Measurements on C5H11NO (P21/c) find a volume of 8.53 Å³/atom (150 K, diffraction).
Task: estimate the r2SCAN+rVV10 result for C<sub>5</sub>H<sub>11</sub>NO [#14].
Answer: volume 8 Å³ per atom

Q: What does r2SCAN+U give for U<sub>2</sub>Cs<sub>5</sub>F<sub>12</sub> [#12]?
A: The volume is 22 Å³ per atom.

Q: What does DFT-r2SCAN give for Sr<sub>6</sub>Te<sub>4</sub>O<sub>12</sub>Br<sub>4</sub> [#12]?
A: The volume is 20 Å³ per atom.

Task: estimate the DFT-r2SCAN result for Pt<sub>4</sub>SiB [#12].
Answer: volume 14 Å³ per atom

Q: What does DFT-r2SCAN give for Ba2TmCu4O8 [Cmmm]?
A: The volume is 13 Å³ per atom.

Q: What does DFT-r2SCAN give for HfZr6Zn [Pm-3]?
A: The volume is 22 Å³ per atom.

Task: estimate the DFT-r2SCAN result for ordered Ta<sub>1.5</sub>Nb<sub>1.5</sub>Rh [#25].
Answer: volume 17 Å³ per atom

Q: What does DFT-r2SCAN give for CuCo<sub>4</sub>Ta [#216]?
A: The volume is 12 Å³ per atom.